Calculated properties

* orthorhombic In2BiSbS6 (Pmn2_1, No. 31): AM05 CBM effective mass 0.44 mₑ
* orthorhombic YSc2AlN4 (Cmmm, No. 65): r²SCAN longest Sc–neighbour distance in the first coordination sphere 2.274 Å
* PdAg2I6 (P-31m): PBEsol (remark: without LO-TO splitting) maximum zone-center phonon frequency (no LO-TO splitting) 157 cm⁻¹
* trigonal ScAl5N6 (P3m1, No. 156): r²SCAN E_form -1.67 eV/atom
* orthorhombic dicopper tin trisulfide (Imm2, No. 44): SG4 cell volume per atom 19.5 Å³/atom; vs lab value: Cu2SnS3 (Cc): volume = 20.11 Å³/atom (diffraction)
* rhombohedral ZnAlPSe (R3m, No. 160): LMBJ CBM effective mass 0.41 mₑ
* monoclinic Mo3S4SeTe (Cm, No. 8), at 6 gigapascals: rVV10 cell volume per atom 18.5 Å³/atom
* tetragonal LaRu2GeSi (I4mm, No. 107), fixed LaCo2GeSi cell: PBEsol DOS within ~0.2 eV of E_F 0.573 states/eV per atom, orientationally averaged unscreened plasma frequency 4.707 eV, Drude ħω_p (ab-plane component) 4.021 eV, Drude plasma frequency for light polarized along c 5.842 eV, ρ × λ (directional average) 11.83 10⁻¹⁶ Ω m², ρλ perpendicular to the c-axis 14.93 10⁻¹⁶ Ω m²
* KNa2Sb (Fm-3m): PBEsol calculated direct band gap 0.775 eV; vs lab value: band gap = 1.0 eV
* orthorhombic SrCd2O3 (Immm, No. 71), fixed SrZn2O3 cell: HSE06 calculated direct band gap 2.737 eV
* Be2SnSiAs4 (I-4): HSE06 cell volume per atom 20.4 Å³/atom
* trigonal Ga3AlAs2Sb2 (P3m1, No. 156): SevenNet-0 (machine-learned potential) (remark: without LO-TO splitting) maximum zone-center phonon frequency (no LO-TO splitting) 296 cm⁻¹
* trigonal RhCuAl (P-3m1, No. 164): r²SCAN DOS within ~0.2 eV of E_F 0.468 states/eV per atom, orientationally averaged unscreened plasma frequency 5.714 eV, Drude ħω_p (ab-plane component) 5.833 eV, Drude plasma frequency for light polarized along c 5.470 eV, ρ × λ (directional average) 9.400 10⁻¹⁶ Ω m², ρλ perpendicular to the c-axis 8.751 10⁻¹⁶ Ω m²
* wolframite-type InVO4 (P2/c): PET-OMat-S+D3(BJ) (machine-learned potential) cell volume per atom 11.3 Å³/atom; vs lab value: InVO4 (Cmcm): volume = 13.53 Å³/atom (diffraction)
* tetragonal TaRhNiLi (I-4m2, No. 119): PBEsol cell volume per atom 13.2 Å³/atom
* tetragonal Ba3Ti2Te6 (I4/mmm, No. 139): r²SCAN (remark: doubtful: the cell isn't fully relaxed) magnetization M 0.18 μB/atom
* tetragonal CsRb2TaSe4 (I-42m, No. 121), fixed CsRb2TaPo4 cell: HSE06 calculated band gap E_g 2.96 eV
* monoclinic Cs2CaMg2S4 (C2/m, No. 12): r²SCAN (remark: without LO-TO splitting) maximum zone-center phonon frequency (no LO-TO splitting) 396 cm⁻¹
* orthorhombic SrCu3S2O2 (Amm2, No. 38): HSE06 (remark: doubtful: it relaxed to a cell whose proportions differ from the given one's by over 8%) DOS within ~0.4 eV of E_F 0.118 states/eV per atom
* orthorhombic PtPbSeTe (Pmn2_1, No. 31): SCAN+rVV10 DOS within ~0.2 eV of E_F 0.400 states/eV per atom
* rhombohedral barium hafnium sulfide (R-3c, No. 167): PBEsol lowest zone-center optical phonon frequency (negative if imaginary) -28.54 cm⁻¹
* monoclinic Cu2MgSiSe2Te2 (C2, No. 5): PBEsol (remark: doubtful) relative permittivity ε_r (electronic contribution, averaged over directions) 10.04, long-wavelength refractive index n_∞ averaged over polarisation directions 3.169
* tetragonal TaTiPd2Cu2Al2 (P-4m2, No. 115): vdW-DF-C09 (remark: doubtful: it includes the strain energy of another functional's geometry) E_form -0.42 eV/atom
* Hg6S2Se3Te (P3m1): PBEsol cell volume per atom 28.5 Å³/atom